PET-OMAD-S (machine-learned potential) predicts that Al4PAs3 (space group I-42m) has a bulk modulus of 71 GPa.

As measured, PdTe2 (P-3m1) at ambient pressure has a volume of 23.90 Å³/atom (113 K, diffraction). DFT-r2SCAN gives PdTe2 (space group P-3m1) (at 2 GPa) a volume of 24.2 Å³ per atom.

DFT-PBE predicts that N4 Nb1 Ta1 Zr2 (space group P-6m2, hexagonal) has a density of states within about 0.2 eV of the Fermi level of 0.374 states/eV per atom.

DFT (LDA) predicts that K2 S1 (space group Fm-3m, cubic) has a bulk modulus of 24 GPa.